Simulation summary

1. A15 Nb3Ga (space group Pm-3n): r²SCAN volume 17.2 Å³/atom; vs experiment: volume = 17.21 Å³/atom (diffraction)